LDA gives nevskite (BiSe) (under biaxial strain of +0.5% in the (0001) plane) an energy difference ΔE with respect to the unstrained lattice of 0.335 meV per atom and an average in-plane stress (tensile positive) of 0.409 GPa.
revTPSS gives cubic pyrochlore Ca<sub>2</sub>Ta<sub>2</sub>O<sub>7</sub> an E<sub>f</sub> of -3.01 eV/atom.
revPBE gives a sheet of HfSTe (on the lattice of ReSTe) a density of states within about 0.2 eV of the Fermi energy of 1.233 states/eV per atom.
PET-OMat-S (machine-learned potential) predicts that W3Ta5 in Cmm2 has an E<sub>f</sub> of -0.03 eV/atom.
RPBE predicts that cubic BaTaO<sub>3</sub> in Pm-3m has a density of states within about 0.2 eV of the Fermi energy of 0.253 states/eV per atom.
PBE+D3(BJ) predicts that Sb2SSeTe in R3m, #160 (+1.5% biaxial strain in the (0001) plane, other dimensions held) has an average nearest-neighbor distance ⟨d<sub>NN</sub>⟩ of 2.874 Å, a d<sub>min</sub>(S–first shell) of 2.729 Å and a largest S–ligand distance in the first coordination shell of 2.729 Å.
PBE gives trigonal PdNi in P-3m1 (under biaxial strain of -1% in the (0001) plane) a net spin moment of 0.48 μ_B/atom.
PBE gives hexagonal Ni<sub>3</sub>V<sub>2</sub>Sb<sub>4</sub> in P6<sub>3</sub>/mmc a unit-cell parameter a of 8.406 Å and a c of 5.215 Å.
PBEsol predicts that trigonal TiMoAlC in P-3m1 (at a pressure of 2 GPa) has an atomic volume of 13.1 Å³/atom.
PBE predicts that hexagonal ErZn<sub>5</sub> in P6/mmm (-1.5% strain along [0001], no Poisson relaxation) (remark: doubtful: the cells may be in different spin or electronic states, so their differences needn't come from the stated change) has a density of states within about 0.2 eV of the Fermi energy of 1.099 states/eV per atom, a degree of spin polarisation around E<sub>F</sub> of -69.51 %, a largest single-site spin moment (m<sub>max</sub>) of 2.484 μ_B, an energy difference ΔE with respect to the unstrained lattice of -6.655 meV per atom and a uniaxial stress (tension positive) of -1.980 GPa.
Experimentally, La2PdO4 (I4/mmm) has a density of 7.177 g/cm³ (powder, X-ray) and a = 4.055, c = 12.62 Å (powder). PBE gives T′-La2PdO4 in I4/mmm a ρ of 7.095 g/cm3, an average nearest-neighbor distance ⟨d<sub>NN</sub>⟩ of 2.115 Å, a unit-cell parameter a of 3.999 Å, a c of 13.12 Å and an average distance from the Pd site to its 4 nearest neighbors of 2.000 Å.
PBE gives a sheet of TeMoO6 a density of states within about 0.2 eV of the Fermi energy of 0.206 states/eV per atom.
PET-OMat-S (machine-learned potential) predicts that MgSnN2 in Ima2 has an E<sub>f</sub> of -0.02 eV/atom.
LDA predicts that orthorhombic ordered Ge<sub>0.25</sub>Si<sub>0.75</sub>C in Pmm2 (at a pressure of 1 GPa) has a density of states within about 0.2 eV of the Fermi energy of 0.182 states/eV per atom.
PET-OMAD-S (machine-learned potential) predicts that GaAlAs2 in C222 (-1.5% biaxial strain in the (010) plane) has an atomic volume of 22.5 Å³/atom.
PBEsol+SOC predicts that Hf6C5 in C2/m has a density of states within about 0.4 eV of the Fermi energy of 0.232 states/eV per atom.
r2SCAN gives CoFe2 in Fmmm (-3% biaxial strain in the (001) plane) a net spin moment of 2.38 μ_B/atom.
PBE predicts that YGaAl2N4 in P3m1 (on the lattice of InGaAl2N4) has a directionally averaged hole effective mass (harmonic mean) of 0.770 mₑ.
PBEsol predicts that Ru4CoNiAl6 in Cmmm (-1% biaxial strain in the (001) plane) has an energy difference ΔE with respect to the unstrained lattice of 2.689 meV per atom and an average in-plane stress (tensile positive) of -3.457 GPa.
PBE gives orthorhombic Li<sub>2</sub>PdSe<sub>2</sub> in Immm an E<sub>f</sub> of -0.80 eV/atom.
Experimentally, Cu (Fm-3m) has a plasma energy of 8.8 eV (Drude fit to optical data). r2SCAN gives Cu a density of states within about 0.2 eV of the Fermi energy of 0.284 states/eV per atom, an average band velocity magnitude at E<sub>F</sub> of 11.51 10⁵ m/s, a polarization-averaged intraband plasma energy of 9.292 eV and a direction-averaged ρλ of 6.599 10⁻¹⁶ Ω m².
PBE predicts that rhombohedral ZnGeSe<sub>2</sub> in R-3m has a computed band gap of 0.00 eV.
PET-OMAD-S (machine-learned potential) gives hexagonal Pb<sub>2</sub>Bi in P6<sub>3</sub>/mmc a B<sub>0</sub> of 45 GPa.
PBE gives WSe3 in P-421m an atomic volume of 43.6 Å³/atom.
r2SCAN gives monoclinic ordered GaP<sub>0.5</sub>As<sub>0.5</sub> in Cm (under biaxial strain of -3% in the (100) plane) a unit-cell parameter a of 13.15 Å, a b-axis length of 3.811 Å, a c of 10.78 Å, a ρ of 4.960 g/cm3, an average nearest-neighbor distance ⟨d<sub>NN</sub>⟩ of 2.347 Å and a d<sub>min</sub>(P–first shell) of 2.324 Å.
PET-MAD-S 1.6 (machine-learned potential) gives cubic Mg<sub>3</sub>GaP in Pm-3m an E<sub>f</sub> of -0.06 eV/atom.
r2SCAN+D3(BJ) gives trigonal ordered GaSe<sub>0.25</sub>S<sub>0.75</sub> in P3m1 (under biaxial strain of +1.5% in the (0001) plane) a directionally averaged hole effective mass (harmonic mean) of 0.412 mₑ, an energy difference ΔE with respect to the unstrained lattice of 3.994 meV per atom and an average in-plane stress (tensile positive) of 2.030 GPa.
LDA predicts that Ruddlesden–Popper Sr<sub>3</sub>Co<sub>2</sub>O<sub>5</sub>Cl<sub>2</sub> (remark: doubtful) has a largest single-site spin moment (m<sub>max</sub>) of 1.339 μ_B.
PBE+D3(BJ) predicts that Hf2S3Se in P3m1 (+2.25% shear strain between [0001] and [11-20]) has a directionally averaged hole effective mass (harmonic mean) of 0.304 mₑ, an energy difference ΔE with respect to the unstrained lattice of 0.306 meV per atom and a shearing stress of 0.193 GPa.
LDA predicts that monoclinic HfTi<sub>2</sub>O<sub>6</sub> in C2 has a computed band gap of 3.64 eV.
As measured, unstrained NaCl (Fm-3m) has a band gap of 8.97 eV. LDA predicts that NaCl (+1% [001] uniaxial strain) has a computed band gap of 4.95 eV.
PET-MAD-S 1.6 (machine-learned potential) predicts that monoclinic Zr<sub>2</sub>Ti<sub>2</sub>Hf<sub>3</sub>Si<sub>5</sub> in C2 (at a pressure of 4.5 GPa) has an atomic volume of 17.0 Å³/atom.